| formula | symmetry | theory | atomic volume [Å³/atom] | measured |
|---|---|---|---|---|
| Rb₂GeBr₆ | #225 | GGA-PBE | 35 | - |
| scotlandite (lead(II) sulfite) | - | HSE06 | 15 | volume 14.77 Å³/atom (diffraction) |
| UCuSn | #186 | r²SCAN | 23 | - |
| TlCaI₂Br | #63 | vdW-DF-cx | 36 | - |
| Ca₇Mn₃F₂₀ | #10 | r2SCAN+U | 13 | - |
| EuPd₂Au | #123 | r²SCAN | 19 | - |
| LuAu₂ | #139 | GGA-PBE | 20 | - |
| Pd₃Br₂Cl₄ | #2 | r2SCAN+rVV10 | 24 | - |
| Mn₄CrSe₅ | #20 | r²SCAN | 20 | - |
| BaMn₂Bi₂ | #139 | r²SCAN | 30 | - |
| FeNi3B5 | Cmcm | r²SCAN | 8 | - |
| Be₄Cr₃O₁₃ | #215 | r2SCAN+U | 20 | - |